DFT results

Compound & Space group & Theory & Remark & Result & observed \\
\hline
alpha-KNO3 & Pnma & PBE+D3 & - & electronic permittivity 2.11 & - \\
Al1 F6 Li1 Sr1 & P-31c & r2SCAN+D3 & - & volume 12.5 Å³ per atom & - \\
B2 Ba1 Cu1 O5 & C2 & r2SCAN0 & - & calculated least direct gap 5.86 eV & - \\
LaFeO3 perovskite & Pnma & rev-vdW-DF2 & - & formation energy -2.59 eV per atom & formation enthalpy -1374 kJ/mol (298 K) \\
Cd2 Sb2 Sr1 & P-3m1 & vdW-DF-cx & - & volume 29.8 Å³ per atom & volume 30.04 Å³/atom (diffraction) \\
scheelite-type PbWO4 & I41/a & revTPSS & - & lattice constant a 5.491 Å; lattice constant c 12.013 Å & a = 5.451, c = 12.034 Å (scheelite type) \\
LBO (LiB3O5) & - & rVV10 & - & formation energy -2.54 eV per atom & formation enthalpy -1113.7 kcal/mol for Li2B6O10, or -2.683 eV/atom (polycrystal, 298 K, solution calorimetry) \\
CsGdCdSe3 & Cmcm & AM05 & in its own antiferromagnetic order & magnetic moment 0.00 μB per atom & - \\